DFT results

| crystal | symmetry | system | functional | remark | result | expt. |
|---|---|---|---|---|---|---|
| trigonal ordered Mg$_{0.25}$Zn$_{0.75}$O | P3m1 | +2.4% biaxial strain in the (11-20) plane | PET-OMat-S (machine-learned potential) | without LO-TO splitting | highest-frequency Γ mode without LO–TO splitting 557 cm⁻¹ | - |
| Tl3VSe4 | I-43m | - | r²SCAN+rVV10 | - | electron effective mass 1.38 m0 | - |
| trigonal MoTiSTe$_{3}$ | P3m1 | -1.5% uniaxial strain along [0001] | rev-vdW-DF2 | - | average strain perpendicular to the loading direction 0.150 % | - |
| orthorhombic ordered Ba$_{0.5}$Sr$_{0.5}$Hf$_{0.5}$Ti$_{0.5}$O$_{3}$ | Pmmm | -1% biaxial strain in the (100) plane | PET-OMAD-S (machine-learned potential) | - | cell volume per atom 13 Å^3/atom | - |
| rhombohedral NaNbO$_{3}$ (sodium niobium oxide) | R3m | +1.5% biaxial strain in the (0001) plane | DFT (r2SCAN) | - | E(ε) − E(0) 4.830 meV atom⁻¹; direction-averaged in-plane stress σ$_{ip}$ (positive for tension) 4.072 GPa | - |
| VRuSi | F-43m | - | DFT-PBE | - | softest optical mode frequency at q = 0 (negative if unstable) 199.5 cm⁻¹ | - |
| FeCo6Pt | P4/mmm | - | DFT-PBEsol | - | formation enthalpy 0.0 eV atom⁻¹ | - |
| Ge5Si3 | P3m1 | -3.6% uniaxial strain along [0001] | DFT-PBEsol | - | cell volume per atom 21 Å^3/atom | - |
| tetragonal ScTaO$_{4}$ (scandium tantalum oxide) | I4$_{1}$md | - | DFT-PBE | - | harmonic average of the effective mass of holes over crystal directions 2.286 m0 | - |
| tetragonal TiPbO$_{3}$ | P4mm | - | DFT-PBE | - | cell volume per atom 14 Å^3/atom | volume = 12.62 Å³/atom (298 K, diffraction) |
| spinel CdCr2S4 | Fd-3m | no spin | DFT (r2SCAN) | - | energy relative to the FM-initialized state 2246 meV per Cr atom | - |
| TiSi2-type TiGe$_{2}$ | - | - | DFT-PBEsol | doubtful: it includes the strain energy of another functional's geometry | formation enthalpy -0.5 eV atom⁻¹ | - |
| rhombohedral GaAlO$_{3}$ (gallium aluminum oxide) | R32 | -3.6% biaxial strain in the (10-10) plane, other dimensions held | DFT-PBE | - | E(ε) − E(0) 42.69 meV atom⁻¹; direction-averaged in-plane stress σ$_{ip}$ (positive for tension) -21.29 GPa | - |
| ScH2F | P4/mmm | - | DFT-PBE | - | harmonic average of the effective mass of holes over crystal directions 0.655 m0; Hill shear modulus 27.30 GPa; polycrystalline Young's modulus (Hill) 70.54 GPa; elastic modulus C$_{11}$ 121.0 GPa; elastic modulus C$_{12}$ 4.09 GPa | - |
| orthorhombic TaSiCSn | Pmm2 | - | LAK | doubtful: it includes the strain energy of another functional's geometry | formation enthalpy 0.6 eV atom⁻¹ | - |
| SrPbZrTiO6 | Pmm2 | - | DFT-PBE | doubtful | electron effective mass 0.83 m0 | - |
| monoclinic Ta$_{3}$VC$_{4}$ (tantalum vanadium carbide) | C2/m | - | LAK | - | density of states within about 0.2 eV of the Fermi energy 0.403 states/eV per atom | - |
| OsRu3As8 | C2/m | - | PET-OMat-S (machine-learned potential) | - | cell volume per atom 17 Å^3/atom | - |
| monoclinic ordered SnS$_{0.5}$Se$_{1.5}$ | P2/m | +3.6% biaxial strain in the (001) plane, other dimensions held | optB88-vdW | doubtful: the gap is so narrow that the bands may be inverted | harmonic average of the effective mass of holes over crystal directions 0.482 m0 | - |
| cubic SrTiO3 | Pm-3m | -1% biaxial strain in the (001) plane | hybrid DFT (HSE06) | - | calculated bandgap 3.3 eV | unstrained SrTiO3 (Pm-3m): band gap = 3.2 eV (powder, photoelectrochemical photocurrent spectrum) |
| orthorhombic ordered NbMoGe$_{1.5}$Si$_{2.5}$ | Amm2 | - | DFT (r2SCAN) | - | density of states within about 0.4 eV of the Fermi energy 0.284 states/eV per atom | - |
| cubic ordered Cd$_{0.5}$Zn$_{0.5}$S | F$\bar{4}$3m | - | HSE06@PBE | - | calculated bandgap 2.4 eV | - |
| tetragonal ordered AlAs$_{0.5}$Sb$_{0.5}$ | P$\bar{4}$m2 | +2% biaxial strain in the (001) plane | DFT-PBEsol | - | electron effective mass 0.12 m0 | - |
| trigonal ordered ZnSe$_{0.5}$Te$_{0.5}$ | P3m1 | - | PET-OMat-S+D3(BJ) (machine-learned potential) | - | softest optical mode frequency at q = 0 (negative if unstable) 37.49 cm⁻¹ | - |